First-principles data

PdPbO₂ [Imma] was studied in r2SCAN meta-GGA, where its enthalpy of formation equals -0.93 eV atom⁻¹.
Within perturbation theory (r²SCAN), PtTiSi [F4̄3m] (temperature: 300, bands: hse06, carriers: holes, doping: 19) is found to have an electronic dielectric constant supplied to AMSET of 16.3.
Within HSE06 hybrid DFT, Li3Nb4O7F [P63mc] is found to have a cell volume per atom of 10.2 A^3/atom.
Within r²SCAN+rVV10, PF₃ [Pna2₁] is found to have a density ρ of 2.24 g cm⁻³, an E_compound − E_competing phases of 38 meV per atom and a cohesive energy E_c of 4.04 eV atom⁻¹.
Within DFT (PBEsol), Ru₇Hf₄As₆ [Im3̄m] is found to have an enthalpy of formation of -0.68 eV atom⁻¹.
Within r2SCAN meta-GGA, NiO2 [P42/mnm] (no spin) is found to have a density ρ of 5.80 g cm⁻³, a cohesive energy E_c of 4.20 eV atom⁻¹ and a DOS(E_F) of 0.862 per eV per atom.
Within HSE06 hybrid DFT, WSr₃O₆ [P2₁/c] is found to have a calculated minimum vertical gap between the valence and conduction bands of 4.74 eV and a calculated energy gap including spin-orbit interaction of 4.50 eV.
Nb₂BaO₆ [Pbcn] was studied in r2SCAN meta-GGA, where its compression modulus equals 82 GPa.
Sn₄Ag₃Cu₃Si₆P₁₂ [R3m] was studied in HSE06 hybrid DFT, where its calculated minimum vertical gap between the valence and conduction bands equals 0.56 eV, its density ρ equals 4.73 g cm⁻³ and its E_compound − E_competing phases equals 33 meV per atom.
Within r2SCAN meta-GGA, the (101) face of Cd₃Te₂S [Cc] is found to have a surface energy of 0.31 J m-2.
In experiments on HgMg2 (Pnma), the volume is 21.05 Å³/atom (diffraction). Within revTPSS, HgMg₂ [P4/nmm] is found to have a cell volume per atom of 21.9 A^3/atom.
Within r2SCAN meta-GGA, Al₃CaC₃ [P6₃/mmc] is found to have a polarization-dependent reflectance difference (555 nm) of 11 points.